Calculated properties

Formula  Space group  System  Functional  Remark  Result  measured
BiBr6Li2Na  R-3, rhombohedral  -  DFT-HSE06  -  theoretical min. direct gap 4.357 eV; directionally averaged hole effective mass (harmonic mean) 2.400 m0  -
Cd2HgMgSe4  Amm2, orthorhombic  -  HSE03  -  theoretical min. direct gap 1.101 eV  -
SSe3SnZr  P3m1, trigonal  at p = 1.5 GPa  RS-DDH  -  theoretical min. direct gap 1.603 eV  -
Se4Sr5Te  Immm, orthorhombic  +1.2% [001] uniaxial strain  DFT-HSE06  -  theoretical min. direct gap 2.920 eV  -
FrAu3S2  P-3m1  -  DFT-HSE06  -  theoretical min. direct gap 3.225 eV  -
Ca2MgSe3  P-3m1, trigonal  -  AM05  -  theoretical min. direct gap 2.642 eV  -
Cu2ZnSnS3Se  P1  +2% uniaxial strain along [010]  PBEsol+D3  doubtful: the gap is so narrow that the bands may be crossed or inverted  theoretical min. direct gap 0.035 eV  -
cubic perovskite cesium magnesium chloride  Pm-3m, cubic  -  MN12-SX  -  theoretical min. direct gap 6.204 eV  CsMgCl3 (P63/mmc): band gap = 8.5 eV